DFT results

Task: estimate the r²SCAN+rVV10 result for a (1 0 0) slab of tetragonal ordered MgTe0.2Se0.8 [I-4m2].
Answer: surface energy 0.58 J/m2

Task: estimate the DFT (r2SCAN) result for monoclinic TlSb [C2/m].
Answer: V/N 33.0 Å³/atom
When TlSb (Pm-3m) is measured, the volume is 28.76 Å³/atom (diffraction).

Task: estimate the Boltzmann equation in r²SCAN result for trigonal SrZn2As2 [P-3m1].
Answer: κ_ph anisotropy ratio (max/min, 300 K, r2SCAN-BTE) 1.78, minimum principal component of κ_ph(300 K) from the BTE at the r²SCAN level 3.29 W m⁻¹ K⁻¹, mean relative phonon linewidth at 300 K (r2SCAN) 2.1 % and mean κ_lat at T = 300 K obtained by solving the phonon Boltzmann equation with r2SCAN force constants 5.01 W m⁻¹ K⁻¹

Task: estimate the an optimally tuned hybrid (PBE-based, with a spin-orbit correction) result for triclinic LuMoO4 [P-1].
Answer: offset of the lowest direct gap above the band gap, calculated with the optimally tuned hybrid 0.09 eV

Task: estimate the linear response in r²SCAN result for tetragonal Ba4Nb3O10 [I4/mmm].
Answer: electron-phonon mass enhancement parameter λ at the r2SCAN level, after any spin-orbit coupling correction 0.23

Q: What does DFT (r2SCAN) give for trigonal Al2CS [P-3m1]?
A: The B_0 is 44 GPa.

Task: estimate the hybrid DFT (HSE06) result for tetragonal NaInTe2 [I4/mcm].
Answer: calculated minimum direct energy gap 1.56 eV

Task: estimate the perturbation theory (r²SCAN+U) result for Sc2MoO6 [P42/mnm].
Answer: electronic relative permittivity ε_el provided to AMSET 5.6

Task: estimate the Boltzmann equation in the hybrid HSE06 result for Ca2PbSiN4 [I-42m] (temperature: 300).
Answer: orientationally averaged κ_ph at T = 300 K from the BTE with HSE06 force constants 16.46 W m⁻¹ K⁻¹, κ_L along the lowest-κ direction at 300 K (HSE06, BTE) 10.28 W m⁻¹ K⁻¹, anisotropy factor κ_lat(max)/κ_lat(min) at T = 300 K from the BTE with the HSE06 hybrid functional 1.90 and avg. phonon linewidth/frequency (300 K, BTE, HSE06) 1.07 %

Q: What does Boltzmann equation in r²SCAN give for chalcopyrite ZnSiAs2?
A: The wave-like tunneling fraction of the lattice thermal conductivity at 300 K from the Boltzmann transport equation with r2SCAN is 0.71 %, the κ_ph anisotropy ratio (max/min, 300 K, r2SCAN-BTE) is 1.08, the lowest directional κ_L at 300 K (r2SCAN) is 20.8 W m⁻¹ K⁻¹, the average relative linewidth ⟨Γ/ω⟩ at 300 K from the r2SCAN phonon Boltzmann equation is 0.46 % and the mean κ_lat at T = 300 K obtained by solving the phonon Boltzmann equation with r2SCAN force constants is 21.98 W m⁻¹ K⁻¹.
In the lab, it shows a thermal conductivity of 0.14 W/(cm K) (300 K).

Task: estimate the r²SCAN+rVV10 result for tetragonal Ga2TeS2 [I4_1md] (remark: without LO-TO splitting).
Answer: ω_max(Γ) 392 1/cm

Q: What does r²SCAN+rVV10 give for a (1 2 0) slab of monoclinic P2Se5 [P2_1/c]?
A: The surface energy is 0.19 J/m2.